Computed values

HSE06 run on Be1 Cd3 Se4 (#121) finished: theoretical VBM–CBM gap = 2.02 eV
r2SCAN run on WC-type NbN, Znᵢ center finished: Zn binding energy (one added atom) = -8.18 eV, insertion voltage V_ins (one Zn atom added) = -4.09 V, excess volume of the cell with one added Zn atom over the pristine cell = 15.6 Å³, Zn-induced change in net cell magnetic moment (one atom added) = 0.00 μ_B
HSE06 run on Al₈C₃₂PN₁₅H₃₂Br₂₄ (#1) finished: theoretical VBM–CBM gap = 3.35 eV
r2SCAN run on Na15 Sn4 (#220) finished: D_calc = 2.44 g/cc, formation energy with respect to competing phases = -27 meV atom⁻¹, E_coh = 1.75 eV/atom, density of states at the Fermi energy = 0.57 per eV per atom
r2SCAN run on (0001) Ba1 O6 Pt1 Te1 surface (#149) (remark: may be polar) finished: surface energy per unit area = 1.82 J m⁻²
r2SCAN run on ZrNi3Ga2 (P-3m1) finished: D_calc = 8.24 g/cc, formation energy with respect to competing phases = 52 meV atom⁻¹, E_coh = 4.69 eV/atom, density of states at the Fermi energy = 0.54 per eV per atom
r2SCAN run on SrZnF4 (I41/a) finished: magnetization M = 0.00 μ_B/atom
r2SCAN run on (110) L12 Ni₃Cu surface finished: WF = 4.54 eV
r2SCAN run on (001) Bi3 Nb1 O7 surface (#20) finished: surface energy per unit area = 0.52 J m⁻²
r2SCAN run on Ga1 Ge2 Si1 Ti2 (#51), no spin finished: theoretical VBM–CBM gap = 0.00 eV
r2SCAN+rVV10 run on Ga1 Ni2 Pu1 (#194) finished: bulk modulus = 101 GPa
r2SCAN+U+rVV10 run on (110) Cu5 Fe1 O8 surface (#216) finished: surface energy per unit area = 1.44 J m⁻²
RPBE run on Ba2Ag3In (Cm), (001) surface (remark: relaxed again to a volume 10% larger than its try's) finished: sulfur adsorption energy calculated with the RPBE functional = -1.837 eV
r2SCAN run on Hf3 Sn2 (#127) finished: magnetization M = 0.00 μ_B/atom
r2SCAN run on Ca1 Ir2 Zr2 (#127) finished: volume per atom = 20.2 A^3/atom
r2SCAN run on (112) In1 Ni2 Ti2 surface (#136), no spin finished: WF = 4.09 eV
r2SCAN run on (001) O5 Ra1 Ti2 surface (#62) finished: ionisation energy = 5.87 eV
r2SCANh run on Ge23 O48 Ru1 (#5) finished: volume per atom = 13.6 A^3/atom
r2SCAN+rVV10 run on Ga3SiCN3 (Pm) finished: E_form = -0.65 eV/atom
HSE06 run on Ag1 Br6 U1 (#5) finished: theoretical VBM–CBM gap = 2.31 eV
r2SCAN run on Sc2HfN3 (Immm) (remark: 100% if the elements aren't told apart) finished: percentage area of the main crystallographic form in the equilibrium habit = 67 %
HSEsol run on Cd11 Mg4 Sn1 Te16 (#121) finished: magnetization M = 0.00 μ_B/atom
r2SCAN run on Cd1 Cu2 S3 Si1 Te1 (#8) finished: volume per atom = 21.1 A^3/atom
the study of doping limits (r2SCAN, against HSE06's band edges) run on Ba1 Cu1 Dy1 Te3 (#63) finished: n-type Fermi-level pinning position below the conduction band edge = 0.33 eV, EF − EV at the p-type doping limit = -0.31 eV, doping limit (lesser of n-type and p-type) = -0.31 eV
r2SCAN run on (14-50) Pd4 Y3 surface (#148) finished: energy of oxygen adsorption with the regularized-restored SCAN (r²SCAN) functional = -2.18 eV, CO adsorption energy (r2SCAN) = -1.67 eV, E_ads(O) − E_ads(CO) (r²SCAN) = -0.512 eV
r2SCAN run on Ho2Ti2O7 (Fd-3m) finished: modulus of rigidity = 114 GPa, Young's modulus of elasticity = 289 GPa
r2SCAN run on Li2IrO3 (P-1) finished: maximum local moment m_max = 0.50 μ_B [measured: Li2IrO3 (C2/m): ordered moment 0.4 μB (for Ir, 5.9 K, neutron powder diffraction)]
r2SCAN run on Zr2ON2 (C2/m), (40-1) surface finished: surface energy per unit area = 1.36 J m⁻²
r2SCAN+rVV10 run on (210) Ce3 O1 Tl1 surface (#221) finished: surface energy per unit area = 1.28 J m⁻²
r2SCAN run on MgTa2N4 (Cmcm), interstitial Cu (remark: may include the filling of a band) finished: Cu binding energy (one added atom) = -2.19 eV
LDA run on Y6C2N (C2/m), (10-1) surface (remark: perhaps lowered by a distortion) finished: surface energy per unit area = 1.28 J m⁻²
r2SCAN run on Al6 Co5 Li1 (#65) finished: D_calc = 5.50 g/cc, formation energy with respect to competing phases = 35 meV atom⁻¹, E_coh = 4.34 eV/atom, density of states at the Fermi energy = 0.34 per eV per atom